At the TM level, the (110) surface of monoclinic Ga₄SiO₈ [No. 12] (8.5 Å slab) shows a calculated band gap of 2.33 eV.
At the HISS level, the (100) surface of orthorhombic AgNi₂GaF₈ [No. 65] (10.0 Å slab) shows a calculated band gap of 3.77 eV.
At the HSE06+D3 level, an ultrathin sheet of rhombohedral TiSnPtS₆ [No. 146] (1L) (remark: doubtful) shows a calculated band gap of 1.76 eV.
At the HSE level, monoclinic Mg₂Cd₂S₂TeSe [No. 6] shows a calculated band gap of 2.13 eV.
According to rev-vdW-DF2, tetragonal FePdP [No. 129] has a calculated band gap of 0.00 eV.
According to HSE06@PBE, an ultrathin sheet of monoclinic Ga₄Se₃S [No. 8] (number of layers: 2) has a calculated band gap of 2.48 eV.
According to BEEF-vdW, a sheet of InGa5Te4S2 [Cm] (1 layer) has a calculated band gap of 1.53 eV.
According to r²SCAN, Au7Ag5 [C2/m] has a calculated band gap of 0.00 eV.
At the DFT-LDA level, a sheet of ZnTe [R-3m] (2 layers) shows a calculated band gap of 1.14 eV. In experiments on bulk ZnTe (cubic, F-43m), the band gap is 2.25 eV (300 K).
According to HSE06@PBE, the (11-20) surface of CuPt-ordered In₂PAs [No. 160] (6.3 Å slab) has a calculated band gap of 1.12 eV.
At the HSE03 level, the (100) surface of tetragonal MgAg₂Cu [No. 139] (6.0 Å slab) shows a calculated band gap of 0.00 eV.
According to HSE, the (100) surface of tetragonal LaZr₂Ir₂ [No. 139] (6.8 Å slab) has a calculated band gap of 0.00 eV.
According to vdW-DF3-opt2, the (100) surface of tetragonal Sr₂Ca₂SbBiO [No. 107] (9.5 Å slab) (remark: doubtful: the gap is so narrow that the bands may be crossed or inverted) has a calculated band gap of 0.05 eV.
According to B1WC, tetragonal Li₂La₄AgAuO₄Se₄ [No. 121] has a calculated band gap of 2.46 eV.
According to HSE, the (11-20) surface of trigonal SrNi₂F₆ [No. 162] (5.2 Å slab) has a calculated band gap of 5.34 eV.
According to rev-vdW-DF2, the (110) surface of tetragonal Ca₅RhPd₄ [No. 123] (9.9 Å slab) has a calculated band gap of 0.00 eV.
At the HSE level, orthorhombic Fe₅SbAs₃ [No. 44] shows a calculated band gap of 0.00 eV.
At the HSE level, the (001) surface of tetragonal Mo₂IrNiGe₂ [No. 115] (6.3 Å slab) shows a calculated band gap of 0.00 eV.
At the rev-vdW-DF2 level, the (110) surface of PtAg5 [P4/mmm] (4.0 Å film) shows a calculated band gap of 0.00 eV.
According to GGA-PBEsol, the (11-20) surface of rhombohedral strontium zinc oxide [No. 166] (7.6 Å slab) has a calculated band gap of 2.30 eV. In the lab, SrZnO2 (Pnma) shows a band gap of 3.95 eV (nanostructure, optical absorption edge).
According to rev-vdW-DF2, Sn2Ge2SeS5 [P21] has a calculated band gap of 1.20 eV.
According to r²SCAN, the (001) surface of monoclinic Fe₃Co₂Ni₇ [No. 5] (6.0 Å slab) has a calculated band gap of 0.00 eV.
At the TM level, the (001) surface of tetragonal Y₄Ge₂N [No. 139] (7.5 Å slab) shows a calculated band gap of 0.00 eV.
At the HSEsol level, the (110) surface of tetragonal La₄AgIn [No. 123] (11.1 Å slab) shows a calculated band gap of 0.00 eV.